First-principles data

According to GFN1-xTB (tight binding), trigonal GaInP2 in P3m1 has a volume of 24.1 Å³/atom.

Experimentally, unstrained MnPt3 (Cu3Au type, Pm-3m) has a saturation moment per atom of 1.03 μB (77 K). At the r²SCAN+rVV10 level, cubic MnPt3 in Pm-3m (with the lattice vectors of MnCo3) shows a net magnetic moment of 0.99 μB/atom.

At the PBEsol level, trigonal CdMg3Te6Zn2 in P31m (remark: doubtful) shows a mean electronic relative permittivity of 7.155 and a long-wavelength refractive index (mean over directions) of 2.675.

According to PBEsol, trigonal C3Hf3Mo2N3W in P31m ((0001) plane strained biaxially by +1%) has a density of states within about 0.4 eV of the Fermi level of 0.370 states/eV per atom, an energy relative to the unstrained cell of 4.555 meV/atom and a mean in-plane stress, positive in tension of 6.759 GPa.

At the PET-MAD-S 1.6 (machine-learned potential) level, Rh2ZnGe3 in Fmm2 shows a volume of 15.6 Å³/atom.

As measured, O2Si (P42/mnm) has an optical gap of 8.75 eV (single crystal, 290 K, optical absorption threshold). At the r²SCAN level, monoclinic O2Si in C2/c shows a calculated smallest direct gap of 6.313 eV.

At the rev-vdW-DF2 level, NbWTe4 in P-6m2 (-3% uniaxial strain along [11-20]) shows a volume of 25.7 Å³/atom.

At the PBEsol level, monoclinic GeSi in Cc shows a volume of 21.4 Å³/atom.

In the lab, unstrained Ag5SbS4 (Cmc21) shows a volume of 20.80 Å³/atom (diffraction). According to PBEsol, Ag5SbS4 in Cmc21 (-2% biaxial strain in the (010) plane) has a volume of 19.7 Å³/atom.

At the GFN1-xTB (tight binding) level, monoclinic As2In7P4Sb in Cm (remark: without LO-TO splitting) shows a highest zone-center phonon frequency of 342 cm-1.

At the PET-OMat-S (machine-learned potential) level, MnOsPtGa in F-43m (remark: not the ground state) shows a lowest optical phonon at the zone centre (negative if imaginary) of 124.0 cm⁻¹.

In experiments on NTa (ε, hexagonal, P-62m), the band gap is 0 eV (a metal, no gap). At the HSE06 level, tetragonal NTa in I41md shows a calculated band gap of 1.06 eV.

According to LDA, PdRu3Si4 in Amm2 (on the lattice of PdNi3Si4) has a calculated band gap of 0.00 eV.

According to r²SCAN+D3(BJ), monoclinic H2KNaS2 in Pm has a calculated band gap of 3.46 eV.

At the PBEsol level, monoclinic Co4GeSi3 in P21 (+1.5% strain along [001], no Poisson relaxation) shows a mean distance to the nearest neighbour of 2.318 Å, a shortest distance from Ge to its first shell of neighbours of 2.362 Å and a longest distance from Ge to its first shell of neighbours of 2.834 Å.

At the PET-OMat-S (machine-learned potential) level, orthorhombic CoSi4TaTi2 in Pmmm shows a volume of 14.2 Å³/atom.

According to CHGNet 0.3.0 (machine-learned potential), Cs2BaZrS4 in P-3m1 (at 0.5 GPa) has a volume of 30.9 Å³/atom.

When CuSbSe2 (Pnma) is measured, the highest zone-centre phonon is 223.1 cm⁻¹ (film, far-infrared FTIR). According to PET-OMat-S (machine-learned potential), rhombohedral CuSbSe2 in R3m (remark: without LO-TO splitting) has a highest zone-center phonon frequency of 189 cm-1.

According to B3LYP, scheelite-type NaO4Tc has a calculated band gap of 4.58 eV.

According to PBEsol, orthorhombic Si4TaTi2Zr in Pmm2 (at a pressure of 6 GPa) has a longest distance from Ta to its first shell of neighbours of 2.943 Å and a change in volume of -4.646 %.

At the GW (G₀W₀@PBEsol) level, trigonal AlGaIn2N4 in P3m1 shows a calculated band gap of 1.06 eV.

According to PBEsol, orthorhombic GeLa in Pnma has a formation energy of -0.87 eV/atom.

According to SevenNet-0 (machine-learned potential), orthorhombic AuCuSn8 in C222 has a volume of 25.5 Å³/atom.

According to r²SCAN, cubic GeSiTa6 in Pm-3 ((001) plane strained biaxially by -1%) has a density of 14.79 g/cm³, a mean distance to the nearest neighbour of 2.609 Å, a shortest distance from Ge to its first shell of neighbours of 2.846 Å, a longest distance from Ge to its first shell of neighbours of 2.880 Å and a strain normal to the (001) plane of 0.847 %.

Experiment gives Cl3CsPb (cubic perovskite, Pm-3m) a density of 4.168 g/cm³ (323 K, X-ray). According to PBEsol, orthorhombic Cl3CsPb in Amm2 has a density of 4.322 g/cm³, a mean distance to the nearest neighbour of 2.969 Å, a lattice constant a of 5.686 Å, a lattice constant b of 10.98 Å, a lattice constant c of 10.98 Å and a shortest distance from Pb to another atom of 2.833 Å.

According to PBEsol, tetragonal Mg2SSe in P-4m2 has a lattice constant a of 4.098 Å, a lattice constant c of 5.782 Å, a density of 2.730 g/cm³, a mean distance to the nearest neighbour of 2.486 Å, a shortest distance from Se to its first shell of neighbours of 2.553 Å and a longest distance from Se to its first shell of neighbours of 2.553 Å.

At the PET-OMat-S (machine-learned potential) level, orthorhombic Li12Mn4O11S in Amm2 ((010) plane strained biaxially by +1%) (remark: not the ground state) shows a volume of 11.3 Å³/atom.

At the PBE+U level, orthorhombic K2MnO2 in Ibam shows a net magnetic moment of 0.00 μB/atom.

According to PW91, InGaAlP3 in P3m1 has a volume of 23.0 Å³/atom.

In the lab, unstrained O3SnZn (R-3) shows an optical gap of 3.7 eV (at an unstated temperature, by optical absorption). According to PBE+D3, orthorhombic O3SnZn in Pnma (with the lattice vectors of CdSnO3) has a calculated smallest direct gap of 0.613 eV.

At the r²SCAN level, 1T-HfS2 in P-3m1 shows a hole mass (harmonic mean over directions) of 0.777 m_e.

According to r²SCAN, hexagonal Co3Nb2Ni in P63/mmc has a density of 9.366 g/cm³, a mean distance to the nearest neighbour of 2.491 Å, a lattice constant a of 4.744 Å, a lattice constant c of 7.666 Å and a mean distance from the Ni site to its 6 nearest neighbours of 2.361 Å.